Calculated properties

DFT (r2SCAN) run on monoclinic Ag2CdSiS3Se in Cm, As dopant on a Se site, 1/4 substitution finished: calculated widest gap near the Fermi level = 0.529 eV, calculated gap between filled and empty levels = 0.344 eV
DD-RSH-CAM run on monoclinic ZrSe2Br2 in C2/m, neutral Se-site vacancy (site 2 of 2), calculated in a cell of 30 atoms finished: calculated widest gap near the Fermi level = 2.646 eV, calculated gap between filled and empty levels = 2.646 eV
DD-r²SCANH run on chalcopyrite cadmium germanium phosphide in I-42d, Sc dopant on a Cd site, 1/8 substitution finished: calculated widest gap near the Fermi level = 1.195 eV, calculated gap between filled and empty levels = 0.000 eV, net spin moment of the cell = 0.988 μB, largest spin moment on one atom = 0.298 μB; vs experiment: undoped CdGeP2 (chalcopyrite, I-42d): band gap = 1.72 eV
DFT (r2SCAN) run on LaAsO4 in I41/a, Sb substituting for As, 1 in 10 (remark: doubtful: the cell isn't fully relaxed) finished: calculated widest gap near the Fermi level = 4.355 eV, calculated gap between filled and empty levels = 4.355 eV
hybrid DFT (HSE06) run on monoclinic BaSrGeO4 in P2_1/m, La dopant on a Ba site, dopant: La, 25% (remark: doubtful: the cells may differ in a second way, such as a distortion that only some of them made, so their differences needn't come from the stated change) finished: calculated widest gap near the Fermi level = 5.033 eV
DD-r²SCANH run on rhombohedral KIBr2 in R-3m finished: calculated widest gap near the Fermi level = 4.433 eV, calculated gap between filled and empty levels = 4.433 eV
hybrid DFT (HSE06) run on orthorhombic Sr3AsSb in Pmmn, Te dopant on an As site, 1/6 substitution finished: calculated widest gap near the Fermi level = 1.284 eV, calculated gap between filled and empty levels = 0.000 eV, net spin moment of the cell = 1 μB, largest spin moment on one atom = 0.011 μB
hybrid DFT (HSE06) run on Ag2CdGeSe2Te2 in C2, Cu substituting for Ag, 1 in 8 finished: calculated widest gap near the Fermi level = 0.745 eV, calculated gap between filled and empty levels = 0.745 eV
hybrid DFT (HSE06) run on orthorhombic beryllium silicon nitride in Pna2_1, Se dopant on a Be site, dopant: Se, 6.25% finished: calculated widest gap near the Fermi level = 3.234 eV, calculated gap between filled and empty levels = 3.234 eV
hybrid DFT (HSE06) run on KHg2AlS4 in I222, neutral K interstitial, 32-atom cell finished: calculated widest gap near the Fermi level = 1.867 eV, calculated gap between filled and empty levels = 0.000 eV
hybrid DFT (HSE06) run on rhombohedral MgSc2HfO6 in R3, In dopant on a Hf site, 1/4 substitution finished: calculated widest gap near the Fermi level = 5.756 eV, calculated gap between filled and empty levels = 0.368 eV, net spin moment of the cell = 1 μB, largest spin moment on one atom = 0.202 μB
HSEsol run on double perovskite MgLa2GeO6 finished: calculated widest gap near the Fermi level = 6.016 eV, calculated gap between filled and empty levels = 6.016 eV
evGW@r²SCAN run on monoclinic Cd3Hg2Se2Te3 in Cm, neutral Te-site vacancy (next to 4 Cd), calculated in a cell of 30 atoms finished: calculated widest gap near the Fermi level = 1.476 eV, calculated gap between filled and empty levels = 1.476 eV
DD-RSH-CAM run on rhombohedral Na2PbMnCl6 in R3 finished: calculated widest gap near the Fermi level = 6.012 eV, calculated gap between filled and empty levels = 6.012 eV, largest spin moment on one atom = 4.688 μB
HSE06+D3(BJ) run on monoclinic arsenic selenide in P2_1/c, S dopant on a Se site (site 1 of 3), 1/24 substitution finished: calculated widest gap near the Fermi level = 1.747 eV, calculated gap between filled and empty levels = 1.747 eV; vs experiment: undoped As2Se3 (P21/c): band gap = 2.1 eV (crystalline)
B3LYP run on InNbO4 in P2/c finished: calculated widest gap near the Fermi level = 5.114 eV, calculated gap between filled and empty levels = 5.114 eV
DD-RSH-CAM run on orthorhombic yttrium scandate in Pnma finished: calculated widest gap near the Fermi level = 7.908 eV, calculated gap between filled and empty levels = 7.908 eV; vs experiment: YScO3 (amorphous): band gap = 6.0 eV (film)
DFT-LDA run on trigonal Ga7AlN8 in P3m1 finished: calculated widest gap near the Fermi level = 2.249 eV, calculated gap between filled and empty levels = 2.249 eV
DD-r²SCANH run on rhombohedral RbNbCl6 in R-3m, I dopant on a Cl site, 1/24 substitution finished: calculated widest gap near the Fermi level = 3.808 eV, calculated gap between filled and empty levels = 3.808 eV
hybrid DFT (HSE06) run on orthorhombic BiGaO3 in Pcca, Al dopant on a Ga site, dopant: Al, 12.5% finished: calculated widest gap near the Fermi level = 3.196 eV, calculated gap between filled and empty levels = 3.196 eV
DD-r²SCANH run on wolframite-type scandium tantalate, Pd dopant on a Sc site, 1/4 substitution (remark: doubtful) finished: calculated widest gap near the Fermi level = 1.950 eV
DFT (r2SCAN) run on triclinic cadmium sulphide in P1 finished: calculated widest gap near the Fermi level = 1.474 eV, calculated gap between filled and empty levels = 1.474 eV; vs experiment: CdS (hexagonal (greenockite)): band gap = 2.42 eV (direct)
hybrid DFT (HSE06) run on monoclinic Ba2Sn3S8 in C2/m finished: calculated widest gap near the Fermi level = 1.955 eV, calculated gap between filled and empty levels = 1.955 eV
B3PW91 run on tetradymite-type Sb2SeTe2 in R-3m, Bi dopant on a Sb site, 1/14 substitution finished: calculated widest gap near the Fermi level = 0.889 eV, calculated gap between filled and empty levels = 0.889 eV; vs experiment: undoped Sb2SeTe2 (R-3m): band gap = 0.34 eV (296 K, optical transmission)
hybrid DFT (HSE06) run on stannite-type CZGS, Ni dopant on a Zn site, 1/4 substitution finished: calculated widest gap near the Fermi level = 1.080 eV, calculated gap between filled and empty levels = 0.000 eV, largest spin moment on one atom = 1.223 μB; vs experiment: undoped Cu2ZnGeS4 (stannite, I-42m): band gap = 2.25 eV (300 K, direct)
DFT (r2SCAN) run on rhombohedral InGa2Al4N7 in R3m, neutral Al-site vacancy (site 3 of 4), calculated in a cell of 42 atoms (remark: doubtful: the moment doesn't fit the electron count, so bands are partly filled on this k-mesh) finished: calculated widest gap near the Fermi level = 1.169 eV, calculated gap between filled and empty levels = 0.000 eV
hybrid DFT (HSE06) run on 1T-titanium(IV) sulfide, Si dopant on a S site, 1/18 substitution finished: calculated widest gap near the Fermi level = 0.421 eV, calculated gap between filled and empty levels = 0.000 eV; vs experiment: undoped TiS2 (C6, P-3m1): optical gap = 0.7 eV (298 K, Ti1+xS2, x near 0)
CAM-B3LYP run on rhombohedral Bi2Se3 in R-3m finished: calculated widest gap near the Fermi level = 2.955 eV, calculated gap between filled and empty levels = 2.955 eV; vs experiment: band gap = 0.27 eV (tetradymite, 298 K)
hybrid DFT (HSE06) run on Ba2CrNbO6 in Fm-3m (remark: not the ground state) finished: calculated widest gap near the Fermi level = 3.474 eV, calculated gap between filled and empty levels = 3.474 eV, largest spin moment on one atom = 2.601 μB
hybrid DFT (HSE06) run on orthorhombic YScIn2N4 in Cmmm finished: calculated widest gap near the Fermi level = 0.911 eV, calculated gap between filled and empty levels = 0.911 eV
optB88-vdW run on trigonal InSiTe3 in P-31m, Ca dopant on an In site, 1/6 substitution finished: calculated widest gap near the Fermi level = 0.490 eV, calculated gap between filled and empty levels = 0.000 eV
B3LYP run on trigonal Rb2PuCl6 in P-3m1, Bi dopant on a Pu site, dopant: Bi, 16.7% (remark: doubtful) finished: calculated widest gap near the Fermi level = 1.221 eV